Formula; Space group; System; Theory; Remark; Result; lab value
BeZnO2; P3m1; Li substituting for Zn, 1 in 9; PBE; -; ΔE_sub -0.06 eV; -
Mg₂SnSiN₄ (100) surface; #82; d_slab = 4.7 Å; WC; -; computed band-gap energy 0.73 eV; -
ordered Al₀.₂₅Ga₀.₇₅P; #215; -; PBE; -; cell volume per atom 21.0 Å3/atom; -
alpha-germanium monosulfide; -; 2D sheet, layer count 4; TPSS; -; CBM depth below vacuum 3.50 eV; GeS (Pnma): electron affinity 4.11 eV (photoemission ionisation energy minus band gap)
indium arsenide; -; Inᵢ⁰ center, simulation box of 32 atoms; PBEsol; -; maximum atomic displacement in the host lattice 0.293 angstrom; -
Nb₄C₂PS (112̄0) surface; #187; d_slab = 5.0 Å; PBE; -; electron work function 4.04 eV; -
La3GaBr3; Pm-3m; -; r²SCAN; -; average DOS within approximately ±0.4 eV of the Fermi level 0.328 states/eV per atom; -
NiB; Cmcm; (001) surface, 8.9 Å film; PBE; doubtful: it includes the strain energy of another functional's geometry; E_surf 2.44 J/m2; -
ordered In₀.₅Al₀.₅N (112̄0) surface; #156; d_slab = 10.0 Å; PBE; -; VBM depth below vacuum 5.27 eV; -
Al₂CS (112̄0) surface; #160; d_slab = 8.7 Å; r²SCAN; -; CBM depth below vacuum 3.76 eV; -
PbGeSSe; #31; -; revTPSS; -; computed band-gap energy 0.36 eV; -
Zn₂SnGeN₄; #7; Va_N⁰ center (site 1 of 4), simulation box of 32 atoms; PBE; -; "avg. 1NN radial relaxation around the defect (+ outward, − inward) 0.035 angstrom; maximum atomic displacement in the host lattice 0.244 angstrom"; -
TiCrC₂; #166; -; BLYP; doubtful: it includes the strain energy of another functional's geometry; ΔEf -0.40 eV atom⁻¹; -
ordered Ge₀.₅Si₀.₅O₂; #65; -; HSE06@PBE; -; "computed largest energy gap near the Fermi level 5.044 eV; computed energy of the lowest unoccupied state relative to the highest occupied state 5.044 eV"; -
KLiTe; #129; biaxially strained by +1.5% in the (001) plane; HSE06; -; "computed largest energy gap near the Fermi level 3.349 eV; computed energy of the lowest unoccupied state relative to the highest occupied state 3.349 eV"; -
hcp Cu; P63/mmc; (0001) surface, 4.2 Å film; EAM (force field); -; E_surf 1.22 J/m2; Cu (Fm-3m): mean surface energy 1.67 J/m²
scandium aluminate (112̄0) surface; #161; d_slab = 5.1 Å; PBE; -; VBM depth below vacuum 6.57 eV; -
manganese bismuth (112̄0) surface; #194; d_slab = 6.2 Å; LDA; doubtful; "average DOS within approximately ±0.2 eV of the Fermi level 0.613 states/eV per atom; spin polarization near EF -3.78 %"; -
ordered Ta₀.₅Nb₀.₅P; #5; -; PET-OMat-S (machine-learned potential); -; ΔEf -0.95 eV atom⁻¹; -
bismuth oxyselenide; #139; Va_Bi⁰ center, supercell size: 25 atoms, reference: pure elements; PBEsol; -; formation energy 4.46 eV; -
ordered GaTe₀.₂₅Se₀.₇₅; #156; -; PET-OMat-S+D3(BJ) (machine-learned potential); -; "Hill shear modulus 17.35 GPa; E_VRH 43.60 GPa; elastic stiffness constant C11 83.92 GPa; elastic stiffness constant C12 23.68 GPa; elastic stiffness constant C13 9.80 GPa; elastic stiffness constant C33 38.43 GPa"; -
ordered HgSe₀.₅Te₀.₅ (112̄0) surface; #160; d_slab = 6.9 Å; RPBE; -; VBM depth below vacuum 4.92 eV; -
rock-salt SnTe; Fm-3m; (001) surface, 16.0 Å film; SevenNet-l3i5 (machine-learned potential); -; E_surf 0.17 J/m2; -
HfZrC2; P4/mmm; (110) surface, 7.0 Å film; r²SCAN; -; electron work function 3.73 eV; -
ordered In₀.₂Al₀.₈Sb; #8; Va_Al⁰ center (site 2 of 4), simulation box of 30 atoms; HSE06; doubtful; "computed largest energy gap near the Fermi level 0.912 eV; net spin magnetisation per cell 0.003 Bohr magnetons; largest local magnetic moment (spin contribution) 0.003 Bohr magnetons"; -
ilmenite-type lithium niobate; #148; F_O center, 1 out of 24; PBEsol; -; "length of lattice vector a 5.205 angstrom; c 14.21 angstrom; doped-site bond distance d_avg, averaged over the 4 nearest neighbours 2.242 angstrom; volume change per atom 0.452 %"; -
titanium monosilicide; -; thin (010)-oriented layer, around 8 Å in thickness; PBE; -; electron work function 3.60 eV; -
hafnium carbide; #139; biaxially strained by -0.8% in the (001) plane; PBE; -; average DOS within approximately ±0.4 eV of the Fermi level 0.140 states/eV per atom; -
orthorhombic osmium diboride; -; Fe_Os center, 1 out of 8; PBEsol; -; average DOS within approximately ±0.4 eV of the Fermi level 0.257 states/eV per atom; -
ordered Zr₀.₅Ti₀.₅Br; #156; 2D sheet, layer count 1; PBE+D3(BJ); -; cleaving energy 0.37 J/m2; -
Mg₄PdZn (100) surface; #12; d_slab = 5.0 Å; PBEsol; -; average DOS within approximately ±0.2 eV of the Fermi level 0.508 states/eV per atom; -
TiNiGe2; Pmn21; -; r²SCAN; -; cell volume per atom 14.7 Å3/atom; -